the Ta-W compound TaW (Cmmm) was studied in RPBE, where its volume equals 17.3 Å³/atom.
Ca2NBr (R-3m) was studied in rev-vdW-DF2, where its volume equals 20.1 Å³/atom.
α-MoGe2 was studied in PBE, where its volume equals 16.0 Å³/atom. In the lab, it shows a volume of 15.65 Å³/atom (diffraction).
the Ca-Ti-Sn compound CaTi2Sn2 (P4/nmm) was studied in PBEsol, where its volume equals 23.9 Å³/atom.
Within SevenNet-l3i5 (machine-learned potential), CaAgAs (calcium silver arsenide) (P63/mmc) (+1% uniaxial strain along [11-20]) is found to have a volume of 22.9 Å³/atom. In the lab, unstrained CaAgAs (P-62m) shows a volume of 21.32 Å³/atom (diffraction).
SnPbSSe (Pmm2) was studied in SevenNet-l3i5 (machine-learned potential), where its volume equals 28.2 Å³/atom.
Within PBEsol, AuNaH2O2 (Pm) is found to have a volume of 10.8 Å³/atom.
Within PET-OMAD-S (machine-learned potential), A7 Sb (-1% biaxial strain in the (0001) plane) is found to have a volume of 29.5 Å³/atom. Experimentally, unstrained Sb (R-3m) has a volume of 30.21 Å³/atom (299 K, diffraction).